## BeGeO3 (space group P63cm)
DFT (r2SCAN) results
ΔH_f: -2.16 eV atom⁻¹

## (21-31)-oriented La3LiS7Si surface (space group P63, #173)
DFT (r2SCAN) results
γ_surf: 0.79 J m⁻²

## (112)-oriented RhTcV6 surface (space group I4/mmm, #139)
DFT (r2SCAN) results
γ_surf: 3.15 J m⁻²

## TaCo (space group Pm-3m)
DFT (r2SCAN) results
√⟨v_F²⟩: 5.17 10⁵ m/s
ħω_p,a: 3.66 eV
plasma frequency ω_p along b: 3.66 eV
plasma frequency ω_p along c: 3.66 eV

## Ba3Ag(PF6)8 (space group F222)
DFT (r2SCAN) results
atomic volume: 15.5 Å³/atom

## C6Th2Y (space group C2/c, #15)
DFT-PBEsol results
calculated band gap E_g: 0.00 eV

## KLi2SbTe4 (space group I-42m)
r2SCAN+rVV10 results
crystal density: 4.23 g/cm³
ΔE vs. competing phases: 67 meV atom⁻¹
cohesive energy E_c: 2.81 eV atom⁻¹

## Al2Bi3GaMo2Se13 (space group P312, #149)
HSE06+D3 results
calculated smallest direct band-gap energy E_g,dir: 0.86 eV
calculated E_g^SOC: 0.85 eV
crystal density: 6.39 g/cm³
ΔE vs. competing phases: 98 meV atom⁻¹

## CdGeN2 (space group I-42d, #122)
DFT (r2SCAN) results
ΔH_f: -0.08 eV atom⁻¹

## MoO3 (space group P-62m)
G0W0 with spin-orbit coupling results
calculated band gap E_g: 3.43 eV
measured: MoO3 (orthorhombic alpha-MoO3, Pnma): band gap = 3.2 eV

## MgCuGe (space group P4/nmm), (111) surface
DFT (r2SCAN) results
electron work function: 4.38 eV

## GaO4V (space group P-1, #2)
hybrid DFT (HSE06) results
ΔH_f: -2.22 eV atom⁻¹

## BCNa (space group P63/mmc, #194)
hybrid DFT (HSE06) results
calculated smallest direct band-gap energy E_g,dir: 1.47 eV

## O7P2Si (space group P63/m, #176), NSP calculation
DFT (r2SCAN) results
atomic volume: 11.5 Å³/atom
measured: O7P2Si (P21/c): volume = 10.88 Å³/atom (diffraction)

## Sc2CoGe6 (space group Cmce), (001) surface
PET-MAD, on structures that it relaxed and DFT didn't results
remark: on (001), next to Ge
dissociative adsorption energy of CH4 with fragments on neighboring sites, relaxed and evaluated with a machine-learned potential: 0.13 eV

## K2Sc6S9 (space group P-31m), (0001) surface
DFT (r2SCAN) results
electron work function: 1.08 eV

## PbO2 (space group P2/m)
a learned potential, quasi-harmonic to first order, on a structure that the potential relaxed and DFT didn't results
average linear thermal expansion coefficient at 300 K (machine-learning potential): 5.3 ppm/°C
average linear CTE (300–1000 K, MLIP): 6.7 ppm/°C
thermodynamic Grüneisen parameter at 300 K computed with a machine-learned interatomic potential: 0.28
thermal pressure coefficient at 300 K from a machine-learning potential: 0.61 MPa/K
measured: PbO2 (P42/mnm): linear thermal expansion coefficient = 7.9 10⁻⁶/K (298 to 366 K)

## (100)-oriented CdGa2O4 spinel surface
DFT (r2SCAN) results
remark: may be polar
γ_surf: 1.61 J m⁻²

## elpasolite Cl6Cs2LuNa
r2SCAN+rVV10 results
modulus of rigidity: 15 GPa
Young's modulus E: 38 GPa

## Al8Au3Ga (space group R3m, #160)
DFT (r2SCAN) results
net magnetization: 0.00 μ_B/atom

## (10-11)-oriented Al2Hf5N3 surface (space group R-3m, #166)
DFT (r2SCAN) results
γ_surf: 2.00 J m⁻²

## (11-23)-oriented AsCo2Ga2Ge surface (space group R3m, #160), NSP calculation
DFT (r2SCAN) results
γ_surf: 1.07 J m⁻²

## CoFe3Sc2 (space group P-43m, #215)
DFT (r2SCAN) results
net magnetization: 1.11 μ_B/atom

## GaGeIrPdTe2 (space group P21/c, #14)
r2SCAN+rVV10 results
atomic volume: 20.4 Å³/atom